Simulation summary

ZrSnS3 (Pnma)
functional: HSE06
calculated band-gap energy: 1.52 eV
experiment: band gap 1.16 eV (powder, optical measurement)

Lu2WO6 (Aea2)
functional: HSE06
calculated band-gap energy: 4.01 eV

EuBeSi2N4 (P-62c)
functional: r2SCAN
calculated band-gap energy: 1.03 eV

DyNi4B (P6/mmm)
functional: PBE
remark: 4f levels left out
calculated band-gap energy: 0.00 eV

TlBiF6 (P-6)
functional: r2SCAN
calculated band-gap energy: 2.91 eV

HgTi4TaF4 (R3m)
functional: r2SCAN+rVV10
calculated band-gap energy: 0.00 eV

Zn4N2IBr (Pmc21)
functional: PBE
calculated band-gap energy: 1.65 eV

LiSrAs (P-62m)
functional: HSE06
calculated band-gap energy: 1.93 eV

MnOsSb (F-43m)
functional: r2SCAN
calculated band-gap energy: 0.00 eV

LiCuS (F-43m)
functional: DD-r2SCANH with spin-orbit coupling
calculated band-gap energy: 2.53 eV
experiment: LiCuS (phase not stated): optical gap 2.5 eV (assuming forbidden direct transition, sputtered film, optical transmission and reflection)

KCaF3 (R3c)
functional: DD-r2SCANH
calculated band-gap energy: 12.67 eV
experiment: KCaF3 (Pnma): band gap 10.86 eV

MoTeSe (P3m1)
functional: r2SCAN+rVV10
calculated band-gap energy: 0.07 eV